DFT results

Task: estimate the PET-MAD-S 1.6+D3(BJ) (machine-learned potential) result for a two-dimensional (2D) nanosheet of W<sub>2</sub>MoS<sub>6</sub> (space group No. 8) (layer count 2).
Answer: cleaving energy 0.52 J/m^2

Q: What does MS2 give for a (10-10)-oriented surface of TaV<sub>2</sub>Nb<sub>3</sub>N<sub>6</sub> (space group No. 189) (film 4.3 angstroms in thickness)?
A: The vacuum work function is 3.84 eV.

Q: What does PBE give for a (100)-oriented surface of PdPtS<sub>2</sub> (space group No. 10) (film 9.2 angstroms in thickness)?
A: The calculated band gap is 0.18 eV.

Q: What does PW91 give for a B-on-N substitution (BN) (next to 3 Hf and 3 Zr) in Hf<sub>2</sub>Zr<sub>2</sub>TiN<sub>5</sub> (space group No. 166) (B doping level: 20%)?
A: The DOS within ~0.4 eV of E<sub>F</sub> is 0.405 states/eV per atom.

Q: What does PBEsol give for the neutral Al vacancy (VAl) in ScInAlN<sub>3</sub> (space group No. 156) (24-atom supercell)?
A: The mean outward displacement of first-shell atoms from the defect site is 0.141 Å and the greatest distance moved by any host atom is 0.171 Å.

Task: estimate the WC result for YSi<sub>2</sub> (space group No. 191) (remark: doubtful: it includes the strain energy of another functional's geometry).
Answer: E<sub>form</sub> -0.63 eV atom⁻¹

Q: What does MACE-MPA-0 (machine-learned potential) give for a (10-10)-oriented surface of Ba<sub>2</sub>TiNbS<sub>6</sub> (space group No. 164) (film 17.3 angstroms in thickness)?
A: The E<sub>surf</sub> is 0.24 J/m^2.

Q: What does rSCAN give for InGaAlAs3 (space group Pm) (remark: doubtful: it includes the strain energy of another functional's geometry)?
A: The E<sub>form</sub> is -0.48 eV atom⁻¹.

Q: What does PBEsol give for a W-on-Nb substitution (WNb) in TaNbCN (space group No. 160) (sublattice concentration 1/7)?
A: The a-axis lattice constant is 3.125 Å, the c lattice constant is 15.33 Å, the mean dopant-site bond length (CN = 6) is 2.211 Å and the ΔV/V (per-atom volumes) is -0.301 %.

Task: estimate the PBE result for an Au-on-Pt substitution (AuPt) in TiPtSi (space group No. 216) (sublattice concentration 1/8).
Answer: a-axis lattice constant 5.911 Å, mean dopant-site bond length (CN = 8) 2.602 Å and ΔV/V (per-atom volumes) 0.796 %

Task: estimate the PBEsol result for a (110)-oriented surface of ScHfRu<sub>2</sub> (space group No. 123) (film 9.1 angstroms in thickness) (remark: doubtful: it includes the strain energy of another functional's geometry).
Answer: E<sub>surf</sub> 2.48 J/m^2

Q: What does PBEsol give for a (11-20)-oriented surface of ZrMoP<sub>2</sub> (space group No. 187) (film 6.6 angstroms in thickness)?
A: The calculated band gap is 0.00 eV.

Q: What does PBE0@PBE give for a neutral Ge interstitial in ilmenite-type ZnGeO3 (space group R-3) (40-atom cell)?
A: The calculated E<sub>LUMO</sub> − E<sub>HOMO</sub> is 2.124 eV.

Task: estimate the PBE result for the neutral P vacancy (VP) in In<sub>2</sub>PAs (space group No. 160) (28-atom supercell).
Answer: mean outward displacement of first-shell atoms from the defect site -0.188 Å and greatest distance moved by any host atom 0.700 Å

Q: What does PBEsol give for the (110) surface of HfTiGe2Si2 (space group F222) (4.3 Å film)?
A: The vacuum work function is 3.70 eV.

Q: What does HSE06 give for a Cr-on-W substitution (CrW) in WMoS<sub>4</sub> (space group No. 187) (sublattice concentration 1/4) (remark: doubtful)?
A: The calculated widest band gap in the vicinity of the Fermi level is 1.224 eV and the calculated E<sub>LUMO</sub> − E<sub>HOMO</sub> is 1.224 eV.
In experiments on undoped WMoS4 (alloy, P63/mmc), the band gap is 1.4 eV (photoluminescence at ambient conditions).

Task: estimate the PBE0@PBE result for a (11-20)-oriented surface of CdZnTe<sub>2</sub> (space group No. 156) (film 8.8 angstroms in thickness).
Answer: calculated E<sub>g</sub> (direct) 3.196 eV

Task: estimate the PBE result for B20 NiSi (space group P213).
Answer: DOS within ~0.2 eV of E<sub>F</sub> 0.349 states/eV per atom

Task: estimate the PBE result for Nb substituting for Cr in Cr3Si (space group Pm-3n) (16.7% Nb).
Answer: DOS within ~0.4 eV of E<sub>F</sub> 0.686 states/eV per atom

Task: estimate the HSE06@PBE result for a (10-10)-oriented surface of wurtzite SiC (8.0 Å film with H-terminated surfaces).
Answer: E<sub>vac</sub> − E<sub>VBM</sub> 5.60 eV

Task: estimate the r2SCAN result for a (110)-oriented surface of NiSi<sub>2</sub> (space group No. 225) (film 9.6 angstroms in thickness).
Answer: DOS within ~0.2 eV of E<sub>F</sub> 0.282 states/eV per atom

Q: What does PBEsol give for an Ag-on-Cd substitution (AgCd) in wurtzite CdO (space group No. 186) (25% Ag doping, -1% biaxial strain in the (0001) plane)?
A: The calculated E<sub>LUMO</sub> − E<sub>HOMO</sub> is 0.000 eV.

Q: What does PBE give for a (010) film of TiSi (about 9 Å thick, with Cu for the outermost Si)?
A: The vacuum work function is 4.05 eV.

Q: What does optB88-vdW give for a (110)-oriented surface of KNaH<sub>2</sub> (space group No. 123) (film 12.8 angstroms in thickness)?
A: The CBM depth below vacuum is 1.00 eV.

Q: What does r2SCAN+D3(BJ) give for a Zn-on-Sb substitution (ZnSb) in rhombohedral SbI<sub>3</sub> (space group No. 148) (Zn doping level: 25%)?
A: The a-axis lattice constant is 7.278 Å, the c lattice constant is 20.60 Å, the mean dopant-site bond length (CN = 6) is 2.853 Å and the ΔV/V (per-atom volumes) is -5.415 %.

Q: What does HSE06@PBE give for a (11-20)-oriented surface of KO<sub>3</sub>Cl phase II (film 11.4 angstroms in thickness)?
A: The CBM depth below vacuum is 0.78 eV.

Q: What does HSE06 give for a two-dimensional (2D) nanosheet of Al<sub>2</sub>SeS?
A: The calculated band gap is 2.79 eV.

Q: What does PET-OMAD-S (machine-learned potential) give for the (010) surface of orthorhombic Sr2Si (space group Pnma) (7.7 Å film)?
A: The E<sub>surf</sub> is 0.61 J/m^2.

Q: What does PBE0@PBE give for vacancy-ordered double perovskite Cs<sub>2</sub>PtBr<sub>6</sub>?
A: The calculated band gap is 3.06 eV.
Experimentally, it has an optical gap of 1.88 eV (powder).

Q: What does PET-OMat-S+D3(BJ) (machine-learned potential) give for NbSeSBr2 (space group P-1)?
A: The frequency of the lowest Γ-point optical mode (negative values denote imaginary frequencies) is 69.51 1/cm.

Task: estimate the PBE result for a (001)-oriented surface of InI (space group No. 63) (film 11.7 angstroms in thickness).
Answer: CBM depth below vacuum 3.50 eV

Task: estimate the LDA result for a (110)-oriented surface of MnS (space group No. 225) (film 6.8 angstroms in thickness).
Answer: DOS within ~0.2 eV of E<sub>F</sub> 0.890 states/eV per atom, spin polarisation in the vicinity of the Fermi level -39.79 % and maximum local spin moment 3.340 μ_B